Computed values

Formula	Symmetry	System	experimental value	Functional	Remark	Result
Ti2Ag(101) surface	I4/mmm, No. 139	film thickness 14.1 Å	-	SG4	-	computed band-gap energy 0.00 eV
PtNiSb4	P2/m	neutral Pt-on-Sb antisite (next to 2 Ni, 1 Pt and 1 Sb), 24-atom cell, from the pure elements	-	DFT-r2SCAN	-	E_form 1.17 eV
InAlS2	Pnma, No. 62	-	-	rev-vdW-DF2	-	average volume per atom 23.9 Å³ per atom
NiB	Cmcm, No. 63	-	a = 2.925, b = 7.396, c = 2.966 Å (diffraction, on the paper's own axes)	DFT-r2SCAN	-	lattice constant a 2.917 Å; lattice parameter b 7.310 Å; c-axis lattice parameter 2.964 Å
Bi2Sb2SeTe5	C2/m, No. 12	neutral Sb vacancy (V_Sb), 40 atoms/cell	-	PBEsol+D3(BJ)	doubtful	total magnetic moment per cell 0.239 Bohr magnetons; highest spin moment of any atom 0.029 Bohr magnetons
wolframite-type MgMoO4(001) surface	P2/c, No. 13	film thickness 7.3 Å	-	DFT-r2SCAN	-	conduction band minimum below the vacuum level 4.57 eV
Pt2Ni2Cu2Al9	P-3m1	Zn substituting for Al (next to 6 Ni), 1 in 27	-	DFT-HSE06	-	DOS within ~0.4 eV of EF 0.181 states/eV per atom
Zn2Hg2TeSe3	Cm, No. 8	-	-	DFT-r2SCAN	-	average volume per atom 27.4 Å³ per atom
La3IrNi2Zn3(10-10) surface	P-62m, No. 189	film thickness 18.5 Å	-	vdW-DF3-opt2	doubtful: it includes the strain energy of another functional's geometry	surface energy γ 1.27 J m⁻²
TiZn3(0001) surface	P63/mmc, No. 194	film thickness 10.7 Å	-	DFT-r2SCAN	-	computed band-gap energy 0.00 eV
HfTaW2Si2(110) surface	Fmm2, No. 42	film thickness 4.4 Å	-	DFT-PBEsol	-	DOS within ~0.2 eV of EF 0.742 states/eV per atom
CaLa2HfO6	R3, No. 146	-	-	r2SCAN0	-	computed maximum bandgap in the neighbourhood of the Fermi energy 7.245 eV; computed E_LUMO − E_HOMO 7.245 eV
YRhGa(010) surface	Pnma, No. 62	film thickness 8.5 Å	-	r2SCAN+SOC	-	DOS within ~0.2 eV of EF 0.672 states/eV per atom
LiBaBi(100) surface	P4/nmm, No. 129	film thickness 14.9 Å	-	WC	-	ionization energy 2.28 eV
Cd3ZnSe2Te2	Pmm2, No. 25	Ga dopant on a Cd site (Ga_Cd) (site 1 of 3), 1 of 12 replaced	-	PET-OMat-S (machine-learned potential)	-	ΔE_sub 0.55 eV
Mo3CrC4(100) surface	Imm2, No. 44	film thickness 7.1 Å	-	DFT-PBEsol	-	surface energy γ 3.65 J m⁻²
RuAsP	P2/m, No. 10	Sb dopant on an As site (Sb_As), 1 of 8 replaced	undoped RuAsP (phase not stated): optical gap 0.8 eV (298 K, approximate, sintered powder, diffuse reflectance)	B3LYP	doubtful: the k-points may have missed a band edge, or a crossing of bands	computed maximum bandgap in the neighbourhood of the Fermi energy 1.073 eV; computed E_LUMO − E_HOMO 1.073 eV
Cu2ZnSnSe3Te	Cm, No. 8	P dopant on a Te site (P_Te), 1 of 4 replaced	-	r2SCAN+rVV10	doubtful: it includes the strain energy of another functional's geometry	ΔE_sub 0.41 eV
Sr3Ti2AlO9	P-3m1	neutral Ti vacancy, 45-atom cell	-	r2SCAN+rVV10	-	DOS within ~0.4 eV of EF 0.644 states/eV per atom
SrYPd2	Pm, No. 6	-	-	MS0	doubtful: it includes the strain energy of another functional's geometry	ΔE_mix vs. Cmcm YPd and Cmcm SrPd 66.76 meV per atom
CoSn	Pm-3m, No. 221	-	-	DFT-PBEsol	-	DOS within ~0.4 eV of EF 0.770 states/eV per atom; spin polarisation of the electronic states near the Fermi level -41.30 %; highest spin moment of any atom 0.620 Bohr magnetons; magnetocrystalline anisotropy energy (MAE, easy axis positive) 0.000 meV per atom; MCA energy density (+ easy axis, − easy plane) 0.000 MJ/m³; orbital magnetic moment μL of the most magnetic species 0.045 Bohr magnetons
CuFeSb	-	(11-20) film, ~8 Å thick	-	DFT-r2SCAN	-	vacuum work function 4.49 eV
Sr2Mn2O5	Pbam, No. 55	Pb dopant on a Mn site (Pb_Mn), 1 of 8 replaced	-	PBEsol0	not the ground state	computed maximum bandgap in the neighbourhood of the Fermi energy 1.904 eV; computed E_LUMO − E_HOMO 1.904 eV; total magnetic moment per cell 27 Bohr magnetons; highest spin moment of any atom 3.370 Bohr magnetons
Si7C3	I-4m2, No. 119	neutral C vacancy (V_C) (site 2 of 2), 50 atoms/cell	-	DFT (LDA)	-	DOS within ~0.4 eV of EF 0.187 states/eV per atom